{"formula": "Hg2InSe (mercury indium selenide)", "sg": "C2/m, No. 12", "case": "(110) surface plane, 3.9 Å slab", "xc": "DFT-HSE06", "calculated lowest direct bandgap [eV]": 1.229}
{"formula": "CdZn3Se4", "sg": "Cm", "case": "Ga substituting for Cd, 1 in 4", "observed": "CdZn3Se4 (alloy, F-43m): band gap = 2.46 eV (film, 15 K, photoluminescence)", "xc": "DFT-HSE06", "calculated largest E_g near the Fermi energy [eV]": 1.656, "calculated energy of the lowest unoccupied state relative to the highest occupied state [eV]": 0.000}
{"formula": "delafossite YCuO2", "sg": "R-3m, No. 166", "case": "substitutional rhodium impurity at the copper site (Rh_Cu), 1 of 7 replaced", "observed": "undoped YCuO2 (phase not stated): optical gap = 3.5 eV", "xc": "DD-r2SCANH", "calculated largest E_g near the Fermi energy [eV]": 3.141, "calculated energy of the lowest unoccupied state relative to the highest occupied state [eV]": 3.141, "net magnetic moment of the simulation cell (spin only) [Bohr magnetons]": 2, "highest spin magnetic moment among all atomic sites [Bohr magnetons]": 1.445}
{"formula": "dibarium trisilicate (Ba2Si3O8)", "sg": "P2_1/c, No. 14", "case": "(100) surface plane, 12.4 Å slab", "xc": "DFT (LDA)", "EA [eV]": 1.7}
{"formula": "AlB2-type HfB2", "sg": "P6/mmm", "case": "Zr substituting for Hf, 1 in 8", "xc": "DFT-r2SCAN", "density of states within about 0.4 eV of the Fermi energy [states/eV per atom]": 0.095}
{"formula": "PtPdSeS3", "sg": "Cm", "xc": "SevenNet-l3i5 (machine-learned potential)", "remark": "doubtful: it includes the strain energy of another functional's geometry", "mixing energy relative to PtPdS4 and PtPdSe4 in the C2/m structure [meV/atom]": 1.527}
{"formula": "NbTi5O12 (niobium titanium oxide)", "sg": "C2/m, No. 12", "case": "neutral oxygen vacancy (V_O) (site 1 of 5), 36-atom supercell, elemental reference states", "xc": "MACE-MPA-0 (machine-learned potential)", "E_form [eV]": 5.2}
{"formula": "Sc3Hf3MnBi2 intermetallic", "sg": "P-62m, No. 189", "case": "neutral bismuth vacancy (V_Bi), supercell of 27 atoms", "xc": "DFT-HSE06", "density of states within about 0.4 eV of the Fermi energy [states/eV per atom]": 0.506, "degree of spin polarisation around E_F [%]": 32.99, "net magnetic moment of the simulation cell (spin only) [Bohr magnetons]": 8.262, "highest spin magnetic moment among all atomic sites [Bohr magnetons]": 3.179}